Calculated properties

SCAN run on trigonal Ga3AlN3P [No. 156], shear strain of +6.75% between the [0001] and [1-100] directions finished: computed band gap = 0.00 eV
GFN1-xTB (tight binding) run on orthorhombic MoZrS4 [No. 65], at a pressure of 3 GPa finished: computed band gap = 0.00 eV
HSE06@PBE run on α-lithium metaborate, at a pressure of 4 GPa finished: computed band gap = 8.26 eV; vs measured: LiBO2 (P21/c) at ambient pressure: optical gap = 7.56 eV (vacuum-UV transmission cutoff)
GFN1-xTB (tight binding) run on trigonal W4Se7Te [No. 156], biaxially strained by -1% in the (0001) plane finished: computed band gap = 0.76 eV
DFT-HSE06 run on rhombohedral KLiTa2O6 [No. 155] finished: computed band gap = 3.93 eV
DFT-HSE06 run on CaPdBr6 [R-3] finished: computed band gap = 1.61 eV
PBE0@PBE run on WSSe, two-dimensional crystal finished: computed band gap = 2.87 eV
PBE0 run on BaSrTi2O6 [P4/mmm], +0.5% uniaxial strain along [001] finished: computed band gap = 3.99 eV; vs measured: BaSrTi2O6 (alloy, Pm-3m): band gap = 3.46 eV (film, optical absorption edge)